Simulation summary

monoclinic tungstic oxide (P21/c), applied [001]–[010] shear of +2.4%; DFT (PBEsol); lowest zone-center optical phonon frequency (negative if imaginary): 40.24 1/cm
TlYTe2 (R3m); r2SCAN+rVV10; electron effective mass m*: 0.45 m0
orthorhombic CuInSSe (I212121), [001] axis strained uniaxially by -2.25%; DFT-LDA; E_strain: 1.509 meV per atom; uniaxial tensile stress (negative in compression): -0.957 GPa
tetragonal AlBaGaSn2 (I-4m2), in the unit cell of BaMgGaSn2; DFT (PBEsol); density of states N(E) averaged over approximately EF ± 0.2 eV: 0.382 states/eV per atom; direction-averaged Drude plasma frequency: 4.766 eV; basal-plane Drude plasma energy ħω_p: 4.890 eV; Drude ħω_p (c-axis component): 4.510 eV; orientationally averaged ρλ figure of merit: 18.01 10⁻¹⁶ Ω m²; basal-plane ρλ: 17.53 10⁻¹⁶ Ω m²
orthorhombic copper germanium sulfide (Imm2), [010] axis strained uniaxially by -0.75%; hybrid DFT (HSE06); cell volume per atom: 19 Å³/atom
monoclinic AlBiBrS4Sb (Cm); HSE06+D3(BJ); cell volume per atom: 22 Å³/atom
tetragonal Ca2CuO4Zn (P4/mmm); PBEsol+DMFT (remark: doubtful: the run may have ended in a false, metastable or unconverged electronic or spin state); maximum dynamically screened moment of a d shell in the paramagnetic state: 0.385 Bohr magnetons; largest instantaneous d-shell moment m_inst: 0.847 Bohr magnetons; quasi-particle mass in units of the bare band mass: 3.417
Ti6TeSe3 (Amm2); SCAN (remark: doubtful: it includes the strain energy of another functional's geometry); formation energy: -0.9 eV per atom
rhombohedral GaIn3N7Sc3 (R3m); DFT (PBEsol); compression modulus: 198 GPa
LaSc2Ga3 (P4/mmm), +1.6% biaxial strain in the (001) plane, other dimensions held; WC; density of states N(E) averaged over approximately EF ± 0.2 eV: 0.545 states/eV per atom
tetragonal Al2Ga3Sb5 (I-4m2); DFT (r2SCAN); theoretical density: 4.975 g/cm^3; mean nearest-neighbour (NN) spacing: 2.662 Å; lattice parameter a: 4.355 Å; c lattice constant: 30.69 Å; ⟨d⟩ from the Sb site to its 4 NNs: 2.664 Å
tetragonal GeTi3 (I4/mmm); DFT (PBEsol); cell volume per atom: 16 Å³/atom
tetragonal AgPtSc2 (P4/mmm); DFT (r2SCAN); theoretical density: 8.708 g/cm^3; mean nearest-neighbour (NN) spacing: 2.874 Å; lattice parameter a: 3.347 Å; c lattice constant: 6.686 Å; ⟨d⟩ from the Sc site to its 14 NNs: 3.090 Å
trigonal AsGa3N2 (P3m1), +2% equibiaxial strain in (10-10); r2SCAN+rVV10+SOC; density of states N(E) averaged over approximately EF ± 0.4 eV: 0.097 states/eV per atom; average in-plane normal stress (+ tensile, − compressive): 4.638 GPa
rock salt titanium monocarbide, [111] axis strained uniaxially by +1%; HISS; cell volume per atom: 10 Å³/atom; vs measured: unstrained TiC (Fm-3m): volume 10.13 Å³/atom (diffraction)
trigonal IrKTe2 (P-3m1); r2SCAN+D3(BJ)-ATM; static εr: 12
tetragonal MoW3 (P4/nmm), in the unit cell of Ta3Mo; DFT (r2SCAN); theoretical band gap: 0.0 eV
CdPdAu6 (I4/mmm); MS0; formation energy: -0.1 eV per atom
orthorhombic Al4NiPt2Ru (Cmmm); hybrid DFT (HSE06); theoretical band gap: 0.0 eV
monoclinic F6H3In2Tl (C2/m); DFT (r2SCAN) (remark: doubtful); directionally averaged hole effective mass (harmonic mean): 2.299 m0
hexagonal AlC4Nb6Ru (P-6m2); PET-MAD-S 1.6 (machine-learned potential); compression modulus: 211 GPa
triclinic AgCuO10Se4 (P-1); rVV10; G_Hill: 14.97 GPa; modulus of elasticity (Hill average): 37.91 GPa; maximum local spin moment: 0.478 Bohr magnetons; enthalpy of mixing ΔH_mix from the C2/c end members AgSe2O5 and CuSe2O5: 1.389 meV per atom; νH: 0.266
cubic Co4NiTa (F-43m); DFT (PBEsol); elastic modulus C44: 102.0 GPa; maximum local spin moment: 0.966 Bohr magnetons; νH: 0.315; longitudinal sound velocity vl (polycrystalline): 5.690 km s⁻¹; transverse sound velocity vt of the polycrystalline aggregate: 2.958 km s⁻¹; θD from elastic constants: 437.5 K
trigonal EuMn2P2 (P-3m1); r2SCAN+SOC; density of states N(E) averaged over approximately EF ± 0.2 eV: 0.875 states/eV per atom; maximum local spin moment: 6.341 Bohr magnetons; maximum absolute site-resolved orbital moment m_orb: 0.361 Bohr magnetons
SiSn (P-6m2); GFN1-xTB (tight binding); cell volume per atom: 27 Å³/atom
orthorhombic Al3As4B (Amm2), in the unit cell of Al3BP4; HSEsol; theoretical band gap: 1.2 eV
trigonal MoNbSeTe3 (P3m1), -1.5% equibiaxial strain in (0001); optB86b-vdW; density of states N(E) averaged over approximately EF ± 0.2 eV: 0.673 states/eV per atom
orthorhombic AuBrCs2I2Rb2 (Cmmm); DFT (r2SCAN) (remark: doubtful); directionally averaged hole effective mass (harmonic mean): 3.341 m0
Mg4Pd2SnGe (P-6m2); HSE12; theoretical band gap: 0.0 eV
hexagonal Co2GeNiSi (P-6m2); hybrid DFT (HSE06); formation energy: 0.0 eV per atom
Hf3S3SeTe2 (P31m); DFT-LDA (remark: doubtful: it includes the strain energy of another functional's geometry); formation energy: -1.3 eV per atom
orthorhombic GeO4Si (Cmmm), -3% equibiaxial strain in (001); DFT (PBEsol); E_strain: 24.09 meV per atom; average in-plane normal stress (+ tensile, − compressive): -15.67 GPa